{"formula": "As1 I5 Na2", "sg": "Cm, No. 8", "xc": "r2SCAN+rVV10", "volume [Å³ per atom]": 39}
{"formula": "SrAuAl3", "sg": "I4mm", "xc": "DFT-r2SCAN", "volume [Å³ per atom]": 21}
{"formula": "barium thulium indium selenide (Ba2TmInSe5)", "sg": "Cmc21, No. 36", "xc": "r2SCAN+rVV10", "volume [Å³ per atom]": 29}
{"formula": "Pt3Ga4", "sg": "C2/m", "xc": "DFT-r2SCAN", "volume [Å³ per atom]": 18}
{"formula": "cesium samarium tin sulfide (CsSmSnS3)", "sg": "P21/m, No. 11", "xc": "r2SCAN+rVV10", "volume [Å³ per atom]": 32}
{"formula": "lithium plutonium fluoride (LiPuF6)", "sg": "R-3, No. 148", "xc": "DFT-r2SCAN", "volume [Å³ per atom]": 14}
{"formula": "K2Tl2SnBr6", "sg": "C2/m", "xc": "r2SCAN+rVV10", "volume [Å³ per atom]": 37}
{"formula": "Sc4Ga2O", "sg": "P21/m", "xc": "DFT-r2SCAN", "volume [Å³ per atom]": 19}
{"formula": "rubidium bismuth neptunium oxide (Rb3BiNp2O9)", "sg": "P-3m1, No. 164", "xc": "r2SCAN+U", "volume [Å³ per atom]": 16}
{"formula": "H3 K1 S1", "sg": "Pmc21, No. 26", "xc": "r2SCAN+rVV10", "volume [Å³ per atom]": 19}
{"formula": "O6 Sb2 W1", "sg": "P21, No. 4", "xc": "DFT-r2SCAN", "volume [Å³ per atom]": 14, "observed": "O6 Sb2 W1 (P-1): volume = 14.04 Å³/atom (295 K, diffraction)"}
{"formula": "copper gold zinc germanide (CuAu4Zn2Ge)", "sg": "R-3m, No. 166", "xc": "DFT-r2SCAN", "volume [Å³ per atom]": 16}